Simulation summary

Ge2Si7C in No. 160 was studied in r²SCAN, where its cell volume per atom equals 18.6 A^3/atom.
Within PBEsol, Ga4Al2PSb4As in P1 is found to have a cell volume per atom of 26.1 A^3/atom.
CoCu2SiO5 in No. 12 was studied in PBEsol (remark: doubtful), where its cell volume per atom equals 11.1 A^3/atom.
Within r²SCAN, La4Ba2As3N2 in No. 139 is found to have a cell volume per atom of 28.4 A^3/atom.
Fe4VTi3Ta4 in No. 10 was studied in PET-OMat-S (machine-learned potential), where its cell volume per atom equals 14.7 A^3/atom.
Within HSE06, Ca2PbBaTe4 in No. 123 is found to have a cell volume per atom of 36.2 A^3/atom.
Ta3Nb2W5 in P2/m was studied in r²SCAN, where its cell volume per atom equals 16.8 A^3/atom.
PdRb2H2 in No. 139 was studied in LDA, where its cell volume per atom equals 21.2 A^3/atom.
Al5Ir4Ta in No. 123 was studied in r²SCAN, where its cell volume per atom equals 14.0 A^3/atom.
Within r2SCAN+rVV10, NiCo3Ti2Ge4 in No. 21 is found to have a cell volume per atom of 13.6 A^3/atom.
Within PET-OMat-S (machine-learned potential), RhCo2PdO6 in No. 146 is found to have a cell volume per atom of 10.3 A^3/atom.
Within r²SCAN, InZn2Y8 in No. 12 is found to have a cell volume per atom of 27.9 A^3/atom.
Within r²SCAN, ordered Mg0.75Zn0.25Au in No. 123 is found to have a cell volume per atom of 17.0 A^3/atom.
Within WC, Al2S3 in R-3c is found to have a cell volume per atom of 17.4 A^3/atom.
Within PBEsol, MgSnN2 in I-42d is found to have a cell volume per atom of 13.9 A^3/atom.
NiAs-type barium oxide in No. 194 was studied in PBEsol, where its cell volume per atom equals 19.9 A^3/atom.
Within HSE06, SnAg2MgTeSe3 in No. 8 is found to have a cell volume per atom of 29.0 A^3/atom.
Within r²SCAN, Ba2Ir2SO3 in Pm is found to have a cell volume per atom of 19.2 A^3/atom.
Within r²SCAN, Ga2InP3 in No. 5 is found to have a cell volume per atom of 22.0 A^3/atom.
Rb3NbSeSTe2 in Cm was studied in r2SCAN+rVV10, where its cell volume per atom equals 38.2 A^3/atom.
Within r²SCAN, CoPt2Rh12 in I4/m is found to have a cell volume per atom of 13.8 A^3/atom.
ZrSc2S in No. 12 was studied in PBEsol, where its cell volume per atom equals 20.6 A^3/atom.
WNbHfC3 in No. 156 was studied in PBEsol, where its cell volume per atom equals 11.1 A^3/atom.
Zn2YBaGe2 in No. 164 was studied in r²SCAN, where its cell volume per atom equals 23.6 A^3/atom.
Within PBEsol, PdNi2Co2Si10 in No. 44 is found to have a cell volume per atom of 13.3 A^3/atom.
AlGa2Ru3 in No. 65 was studied in PET-OMAD-S (machine-learned potential), where its cell volume per atom equals 13.3 A^3/atom.
Within PBEsol, TiSiNbGe3 in C2 is found to have a cell volume per atom of 15.3 A^3/atom.
ordered Mg0.5Zn0.5S in No. 8 was studied in r²SCAN, where its cell volume per atom equals 21.0 A^3/atom.
Within rev-vdW-DF2, 4H-lead iodide in No. 186 is found to have a cell volume per atom of 42.5 A^3/atom. As measured, PbI2 (P63mc) has a volume of 41.84 Å³/atom (diffraction).
Within SevenNet-l3i5 (machine-learned potential), Sn2Ge2SSe3 in No. 8 is found to have a cell volume per atom of 25.5 A^3/atom.
Sc3HfN4 in Cmmm was studied in r²SCAN, where its cell volume per atom equals 11.4 A^3/atom.
Within r²SCAN, YIn6 in P4/nbm is found to have a cell volume per atom of 26.4 A^3/atom.